Compound & Symmetry & Case & experimental value & Functional & Result \\
\hline
ordered NbS$_{0.5}$Se$_{0.5}$Te & #156 & - & - & r2SCAN+rVV10 & unit-cell edge length a 3.547 Å; lattice constant c 26.76 Å; D$_{calc}$ 6.288 g/cm3; average nearest-neighbor distance ⟨d$_{NN}$⟩ 2.626 Å; shortest center-to-vertex distance in the Se coordination polyhedron 2.587 Å; maximum first-shell Se–neighbour separation r$_{max}$ 2.588 Å \\
Sr$_{2}$NiO$_{2}$Cl$_{2}$ & #139 & ferromagnetic configuration & Sr2NiO2Cl2 (I4/mmm): a = 4.039 Å (295 K, synchrotron powder XRD) & DFT (PBEsol) & unit-cell edge length a 3.859 Å; lattice constant c 15.99 Å; D$_{calc}$ 4.697 g/cm3; average nearest-neighbor distance ⟨d$_{NN}$⟩ 2.405 Å \\
AgCuIn$_{2}$S$_{4}$ & #121 & - & - & HSE06 hybrid DFT & unit-cell edge length a 5.664 Å; lattice constant c 11.44 Å; D$_{calc}$ 4.792 g/cm3; average nearest-neighbor distance ⟨d$_{NN}$⟩ 2.399 Å; shortest center-to-vertex distance in the In coordination polyhedron 2.482 Å; maximum first-shell In–neighbour separation r$_{max}$ 2.482 Å \\
NaH$_{2}$I & #11 & - & - & rev-vdW-DF2 & unit-cell edge length a 4.470 Å; lattice parameter b 4.501 Å; D$_{calc}$ 2.591 g/cm3; conventional unit cell angle β 91.74 deg \\